Calculated properties

| Formula | Symmetry | System | Functional | Formation enthalpy [eV/atom] | experiment |
|---|---|---|---|---|---|
| tetragonal NiYBN | #129 | - | r2SCAN+rVV10 | -1.25 | - |
| tetragonal Y2SiS | #141 | - | r2SCAN | -1.62 | - |
| tetragonal Li12Na3RbSi4O16 | #87 | - | r2SCAN | -2.51 | - |
| Pt32C | P-43m | no spin | r2SCAN | 0.05 | - |
| orthorhombic CoZrSi | #62 | - | r2SCAN | -0.81 | - |
| SmPd3S4 | Pm-3n | - | r2SCAN | -1.07 | - |
| triclinic CaBi6O20P4 | #2 | - | r2SCAN | -2.10 | - |
| monoclinic Sn2Tl2S3 | #15 | - | r2SCAN+rVV10 | -0.49 | - |
| orthorhombic Cr5Si | #65 | no spin | r2SCAN | 0.03 | - |
| hexagonal Cd2Sc | #191 | - | r2SCAN | -0.28 | - |
| BiCuOSe | P4/nmm | - | r2SCAN | -0.72 | - |
| orthorhombic Al7Cu24Pd | #44 | - | r2SCAN | -0.19 | - |
| cubic InCuPdHf | #216 | - | r2SCAN | -0.48 | - |
| Hg3CdSe4 | Pmn21 | - | HSE06+D3 | -0.37 | - |
| monoclinic Na3SiTe3 | #14 | - | r2SCAN+rVV10 | -0.81 | - |
| orthorhombic CoY3O6 | #36 | - | HSE06 | -3.11 | - |
| orthorhombic Ag2MgSr | #51 | - | r2SCAN | -0.15 | - |
| trigonal RuHf5Ba24O36 | #147 | - | r2SCAN | -3.01 | - |
| triclinic Mn7As10O18Cl8 | #2 | - | r2SCAN+U+rVV10 | -1.52 | - |
| orthorhombic Bi5Ba3 | #43 | - | r2SCAN | -0.89 | - |
| tetragonal Mn2Sb | P4/nmm | - | r2SCAN | -0.17 | formation enthalpy -27.6 kJ/mol (powder, 298 K, high-temperature direct synthesis calorimetry) |
| L21 InPd2Gd | - | - | r2SCAN | -0.81 | - |
| LiGeSbTe3 | Cm | - | r2SCAN+rVV10 | -0.34 | - |
| BaSe3 | P-421m | - | r2SCAN | -1.24 | - |